Simulation summary

* WO3 (P-42_1m), (110) plane strained biaxially by +1%: MACE-MPA-0 (machine-learned potential) volume 14.6 Å³ per atom; vs lab value: unstrained WO3 (P21/c): volume 13.22 Å³/atom (diffraction)
* CaFeCoC2 (I-4m2): HSE volume 11.4 Å³ per atom
* Ni13CoIr2 (P4/mmm): r²SCAN volume 11.2 Å³ per atom
* orthorhombic BaSi2 (Pnma), at 2 GPa: GGA-PBEsol volume 26.6 Å³ per atom; vs lab value: BaSi2 (Pnma) at ambient pressure: volume 29.03 Å³/atom (diffraction)
* InAl3As3Bi (Amm2): r²SCAN volume 26.3 Å³ per atom
* YRh2P2 (P4/nmm): PET-OMat-S (machine-learned potential) volume 16.1 Å³ per atom
* cubic Nb3Sn: OFR2 volume 18.3 Å³ per atom; vs lab value: volume 18.64 Å³/atom (diffraction)
* Mo3Ni5 (Pmm2): GGA-PBEsol volume 12.2 Å³ per atom
* TaPCl (Cm), +1% biaxial strain in the (001) plane: r2SCAN+D3(BJ) volume 19.1 Å³ per atom
* TiCo7 (Fm-3m): EAM (force field) volume 11.9 Å³ per atom
* Mn5Co6Si (Immm): r²SCAN volume 11.3 Å³ per atom
* ZnCu7 (Fm-3m): DFT-LDA volume 11.2 Å³ per atom
* Ba2IrO6 (Fm-3m), (110) plane strained biaxially by +4.5%: r²SCAN volume 16.0 Å³ per atom
* Mg2PN3 (Cmc2_1): PBEsol+D3(BJ) volume 10.8 Å³ per atom; vs lab value: volume 10.87 Å³/atom (diffraction)
* ScCd2Zn (Fm-3m): DFT-LDA volume 17.8 Å³ per atom
* BaSnZrTiO6 (P4mm), -2.25% biaxial strain in the (001) plane: r²SCAN volume 14.0 Å³ per atom